Calculated properties

We ran TM on Ge$_2$Si (space group Imm2) and found that its theoretical band gap is 0.4 eV.
When HfTi$_2$GeO$_8$ (space group Cmmm) (constrained to the HfSn$_2$GeO$_8$ lattice) is calculated with DFT (r2SCAN), the theoretical band gap is 2.1 eV.
We ran PET-OMat-S (machine-learned potential) on ScCoIr$_2$B$_2$ (space group Cccm) ((010) biaxial strain, ε = -1%) (remark: without LO-TO splitting) and found that its highest zone-center phonon frequency is 823 cm⁻¹.
We ran DFT (PBEsol) on tantalum arsenide (space group I4$_1$md) (sheared by +3% between the [001] and [110] axes) and found that its lowest optical phonon at the zone centre (negative if imaginary) is 125.5 cm⁻¹.
When ScInSe$_2$ (space group R-3m) is calculated with r²SCAN50, the theoretical band gap is 2.4 eV.
We ran DFT (PBEsol) on A15 V3Ir (space group Pm-3n) (+1.5% shear strain between [001] and [110]) (remark: doubtful: the differences between the cells may be largely numerical noise or rounding; without LO-TO splitting) and found that its highest zone-center phonon frequency is 334 cm⁻¹.
We ran PET-OMAD-S (machine-learned potential) on rock-salt strontia and found that its volume is 17 Å³ per atom. Experiment gives SrO (Fm-3m) a volume of 17.18 Å³/atom (diffraction).
When Y$_2$InN (space group C2/m) is calculated with PBEsol+SOC, the density of states within about 0.4 eV of the Fermi level is 0.583 states/eV per atom.
When Li$_3$H$_2$F (space group P-3m1) is calculated with PBEsol+D3(BJ), the mean electron effective mass is 0.49 electron masses.
We ran SOGGA on Hf$_2$InN (space group R-3m) and found that its formation energy is -1.2 eV per atom.
When LaInSe$_2$ (space group Pmn2$_1$) is calculated with DFT (PBEsol) (remark: without LO-TO splitting), the highest zone-center phonon frequency is 197 cm⁻¹.
We ran HSE12s on MgZrZn (space group P4/nmm) and found that its lowest optical phonon at the zone centre (negative if imaginary) is 83.26 cm⁻¹.
We ran DFT (PBEsol) on AlB$_2$As$_3$ (space group Imm2) and found that its lowest optical phonon at the zone centre (negative if imaginary) is 101.8 cm⁻¹, its mean lattice thermal conductivity at 300 K is 93.74 W/(m K) and its mean lattice thermal conductivity at 300 K with a single isotope of each element is 94.81 W/(m K).
We ran DFT (r2SCAN) on Ir$_2$NiAg$_2$ (space group R-3m) and found that its net magnetic moment is 0.1 μB per atom.
When VCu3 (space group Pm-3m) is calculated with SevenNet-0 (machine-learned potential), the lowest optical phonon at the zone centre (negative if imaginary) is 177.1 cm⁻¹.
We ran hybrid DFT (HSE06) on LaFeGe3 (space group I4mm) (remark: without LO-TO splitting) and found that its highest zone-center phonon frequency is 312 cm⁻¹.
When wurtz-stannite Ag$_2$CdSiS$_4$ (sheared by +3.6% between the [010] and [100] axes) is calculated with PET-OMAD-S (machine-learned potential) (remark: without LO-TO splitting), the highest zone-center phonon frequency is 511 cm⁻¹.
We ran hybrid DFT (HSE06) on HfTa2AlC4 (space group Pmmm) and found that its density of states within about 0.2 eV of the Fermi level is 0.167 states/eV per atom.
When Rb3KI4 (space group Cmmm) (-3% biaxial strain in the (001) plane, other dimensions held) is calculated with DFT (PBEsol) (remark: without LO-TO splitting), the highest zone-center phonon frequency is 118 cm⁻¹.
We ran DFT (PBEsol) on BaCdS$_2$ (space group R-3m) and found that its mean electron effective mass is 0.38 electron masses.
We ran DFT (r2SCAN) on MgIn$_2$SiO$_6$ (space group R-3) and found that its lattice constant a is 5.231 Å, its lattice constant c is 12.92 Å, its density is 6.149 g/cm³ and its mean distance to the nearest neighbour is 1.885 Å.
We ran DFT (PBEsol) on ordered Cd$_{0.25}$Zn$_{0.75}$S$_{0.25}$Te$_{0.75}$ (space group R3m) (remark: doubtful) and found that its static dielectric constant is 12.
We ran DFT-LDA on K$_2$HfCl$_2$I$_4$ (space group C2/m) (-2.4% [001] uniaxial strain) and found that its theoretical smallest direct gap is 2.033 eV.
We ran DFT (r2SCAN) on Ga4AlP4As (space group Imm2) (-0.8% biaxial strain in the (010) plane) and found that its theoretical band gap is 1.7 eV.